We ran HSE06 hybrid DFT on Ni2GeO4 [Fd-3m] (+2% equibiaxial strain in (001)) (remark: without LO-TO splitting) and found that its maximum zone-center phonon frequency (no LO-TO splitting) is 751 cm⁻¹.
We ran DFT (PBEsol) on SrLaCu2P2 [P-3m1] (remark: without LO-TO splitting) and found that its maximum zone-center phonon frequency (no LO-TO splitting) is 303 cm⁻¹.
We ran r2SCAN meta-GGA on WNi4 [R-3m] (remark: without LO-TO splitting) and found that its maximum zone-center phonon frequency (no LO-TO splitting) is 280 cm⁻¹.
When Ti2N2O [Cmc2_1] is calculated with DFT-LDA (remark: without LO-TO splitting), the maximum zone-center phonon frequency (no LO-TO splitting) is 888 cm⁻¹.
We ran r2SCAN meta-GGA on pyrochlore Lu2Ti2O7 [Fd-3m] (uniaxially strained by +0.5% along [001]) (remark: without LO-TO splitting) and found that its maximum zone-center phonon frequency (no LO-TO splitting) is 801 cm⁻¹.
When NbTiCN [P-6m2] is calculated with PET-OMat-S (machine-learned potential) (remark: without LO-TO splitting), the maximum zone-center phonon frequency (no LO-TO splitting) is 608 cm⁻¹.
When unstrained MnTe2 (Pa-3) is measured, the highest zone-centre phonon is 183 cm⁻¹ (single crystal, polarised Raman scattering). We ran BEEF-vdW on MnTe2 [P-3m1] (lattice parameters set to VTe2 values) (remark: doubtful: it relaxed to a cell whose proportions differ from the given one's by over 8%; without LO-TO splitting) and found that its maximum zone-center phonon frequency (no LO-TO splitting) is 236 cm⁻¹.
We ran r2SCAN meta-GGA on Hf2MnPd [Fm-3m] (remark: without LO-TO splitting) and found that its maximum zone-center phonon frequency (no LO-TO splitting) is 185 cm⁻¹.
We ran r2SCAN meta-GGA on K3H2F [Immm] (at 3 GPa) (remark: without LO-TO splitting) and found that its maximum zone-center phonon frequency (no LO-TO splitting) is 803 cm⁻¹.
We ran HSE06 hybrid DFT on PdCd [Pnma] (remark: without LO-TO splitting) and found that its maximum zone-center phonon frequency (no LO-TO splitting) is 177 cm⁻¹.
We ran DFT (PBEsol) on TiRu3 [Pm-3m] (lattice parameters set to TiCo3 values) (remark: without LO-TO splitting) and found that its maximum zone-center phonon frequency (no LO-TO splitting) is 378 cm⁻¹.
We ran rVV10 on TaWS4 [P-6m2] (remark: without LO-TO splitting) and found that its maximum zone-center phonon frequency (no LO-TO splitting) is 399 cm⁻¹.
We ran SevenNet-0 (machine-learned potential) on CoNi2Ga3 [P4/mmm] (remark: without LO-TO splitting) and found that its maximum zone-center phonon frequency (no LO-TO splitting) is 220 cm⁻¹.
We ran HSE12s on YCoZnAl2 [I4mm] (remark: without LO-TO splitting) and found that its maximum zone-center phonon frequency (no LO-TO splitting) is 346 cm⁻¹.
We ran SevenNet-0+D3(BJ) (machine-learned potential) on Cs2Cd2SSe2 [C2/m] (+2% biaxial strain in (100), no Poisson relaxation) (remark: without LO-TO splitting) and found that its maximum zone-center phonon frequency (no LO-TO splitting) is 279 cm⁻¹.
Measurements on Cu3N (cubic anti-ReO3, Pm-3m) find a highest zone-centre phonon of 629.1 cm⁻¹ (film, FTIR reflectivity and transmissivity). We ran r2SCAN meta-GGA on cubic Cu3N (+1.6% equibiaxial strain in (110)) (remark: without LO-TO splitting) and found that its maximum zone-center phonon frequency (no LO-TO splitting) is 679 cm⁻¹.
In experiments on unstrained LuPO4 (I41/amd), the highest zone-centre phonon is 1069 cm⁻¹ (single crystal, polarized micro-Raman at room temperature). When zircon-type LuPO4 (uniaxially strained by +3% along [001]) is calculated with r2SCAN meta-GGA (remark: without LO-TO splitting), the maximum zone-center phonon frequency (no LO-TO splitting) is 1053 cm⁻¹.
When Rb2ZrCl6 [P-3m1] is calculated with r2SCAN meta-GGA (remark: without LO-TO splitting), the maximum zone-center phonon frequency (no LO-TO splitting) is 327 cm⁻¹.
When NbCo2B4 [Immm] is calculated with PET-OMat-S (machine-learned potential) (remark: without LO-TO splitting), the maximum zone-center phonon frequency (no LO-TO splitting) is 793 cm⁻¹.
We ran DFT (PBEsol) on AgTeF6 [Fm-3m] (+1.6% equibiaxial strain in (111)) (remark: without LO-TO splitting) and found that its maximum zone-center phonon frequency (no LO-TO splitting) is 454 cm⁻¹.
When stannite CuZn2InS4 (uniaxially strained by +2.4% along [110]) is calculated with PBEsol+D3(BJ) (remark: without LO-TO splitting), the maximum zone-center phonon frequency (no LO-TO splitting) is 351 cm⁻¹.
We ran PET-OMAD-S (machine-learned potential) on ZrRh2Pd [P4/mmm] (remark: without LO-TO splitting) and found that its maximum zone-center phonon frequency (no LO-TO splitting) is 215 cm⁻¹.
When MgHg2S3 [Imm2] is calculated with r2SCAN meta-GGA (remark: without LO-TO splitting), the maximum zone-center phonon frequency (no LO-TO splitting) is 346 cm⁻¹.
When HfRuI6 [P-31m] (-0.75% biaxial strain in the (0001) plane) is calculated with rVV10 (remark: without LO-TO splitting), the maximum zone-center phonon frequency (no LO-TO splitting) is 187 cm⁻¹.